Compound & Space group & System & Method & Remark & Result & measured \\
\hline
C4Cl3CoO4Ge & R3, No. 146 & at p = 0.5 GPa & optB88-vdW & - & mean atomic volume 18 A^3/atom & - \\
MgCuZn2Se4 & I-42m & - & PET-OMat-S (machine-learned potential) & - & mean atomic volume 24 A^3/atom & - \\
ordered Cd0.2Zn0.8Se0.6Te0.4 & Cm, No. 8 & - & HISS & doubtful & hole effective mass (harmonic mean over directions) 0.474 m0 & - \\
Y3FeAl5 & P-62m, No. 189 & - & PBEsol & not the ground state; without LO-TO splitting & top zone-centre optical mode 306 cm⁻¹ & - \\
Y3Cd4Al2 & C2/m & - & HISS & - & mean atomic volume 24 A^3/atom & - \\
ordered PdIrSi0.75Ge0.25 & I4mm, No. 107 & - & LDA & doubtful: it includes the strain energy of another functional's geometry & enthalpy of formation -0.4 eV/atom & - \\
Sm2MnTiO6 & P2_1/c, No. 14 & - & r²SCAN & 4f levels left out & theoretical E_CBM − E_VBM over the mesh k-points only (may exceed the true Eg, taken as 0 if below 0.1 eV) 1.63 eV & - \\
LiTaO3 & Pnma, No. 62 & - & r²SCANh & - & theoretical E_gap 3.9 eV & LiTaO3 (R3c): band gap 4.7 eV \\
ε-TiO & - & biaxial ε∥ = +1.5%, (0001) plane & r²SCAN & - & density of states within about 0.2 eV of the Fermi energy 0.117 states/eV per atom; mean in-plane normal stress in the tension-positive convention 6.628 GPa & - \\
Cs2AgBiBr6 double perovskite & - & at p = 1.5 GPa & PBEsol & - & unit-cell edge length a 11.01 Å; ρ_calc 5.290 g/cm3; average distance from each atom to its closest neighbor 2.947 Å; shortest Cs–neighbor distance in the first coordination shell 3.892 Å; distance from cesium to the furthest atom in its first coordination sphere 3.892 Å; ΔV/V0 -4.760 % & Cs2AgBiBr6 (Fm-3m) at ambient pressure: a = 11.271 Å \\
orthorhombic tridymite (SiO2) & C222_1, No. 20 & - & HSE06 & - & mean atomic volume 16 A^3/atom & volume 15.08 Å³/atom (diffraction) \\
La2Rh3Hg & R-3m, No. 166 & - & r²SCAN & - & ρ_calc 10.81 g/cm3; average distance from each atom to its closest neighbor 2.845 Å; unit-cell edge length a 5.694 Å; lattice parameter c 12.91 Å; average distance from the Hg site to its 6 nearest neighbors 2.708 Å & - \\
Nb2Re7 & P-3m1, No. 164 & cell parameters taken from V2Re7 & sX-LDA & - & density of states within about 0.2 eV of the Fermi energy 0.702 states/eV per atom & - \\
ScNbO4 & Cmmm, No. 65 & uniaxial ε_[100] = +1.6%, ε⊥ = 0 & DSH & - & theoretical E_gap 4.2 eV & unstrained ScNbO4 (monoclinic wolframite-type, P2/c): band gap 4.8 eV (powder, UV-vis diffuse reflectance) \\
L12 Pt3Ag & Pm-3m & - & PBEsol & - & mean atomic volume 15 A^3/atom & volume 14.83 Å³/atom (diffraction) \\
MnCrP2 & P63/mmc & on the lattice of MnWP2 & PBEsol+SOC & - & density of states within about 0.2 eV of the Fermi energy 0.697 states/eV per atom; maximum atom-resolved spin moment 1.919 μB; largest absolute orbital contribution to an atom's magnetic moment 0.003 μB & - \\
Nb8Co4SnSb3 & Cm, No. 8 & biaxial ε∥ = -2.4%, (100) plane & MACE-MPA-0 (machine-learned potential) & - & total energy per atom referenced to zero strain 13.75 meV atom⁻¹; mean in-plane normal stress in the tension-positive convention -5.470 GPa & - \\
IrPTe & P2_1/c, No. 14 & - & revTPSS & - & electron effective mass m* 0.80 m0 & - \\
chalcopyrite ZnGeP2 & I-42d & -1% biaxial strain in the (110) plane & r²SCAN & - & electron effective mass m* 0.36 m0 & - \\
PtNiCu2Al6 & P3m1, No. 156 & - & vdW-DF-cx & - & density of states within about 0.2 eV of the Fermi energy 0.185 states/eV per atom & - \\
AuF2 & Cmce, No. 64 & - & r²SCAN+D3(BJ) & - & unit-cell edge length a 5.948 Å; unit cell dimension b 5.888 Å; lattice parameter c 5.201 Å; ρ_calc 8.566 g/cm3; average distance from each atom to its closest neighbor 2.088 Å & - \\
CFN & Imm2, No. 44 & - & rev-vdW-DF2 & - & electron effective mass m* 0.80 m0 & - \\
Sr2CuPd3P4 & P-4m2, No. 115 & biaxial ε∥ = -3%, (001) plane & LDA & doubtful & density of states within about 0.2 eV of the Fermi energy 0.320 states/eV per atom & - \\
C4H8N2O4 & C2/m, No. 12 & - & vdW-DF & - & enthalpy of formation -0.6 eV/atom & - \\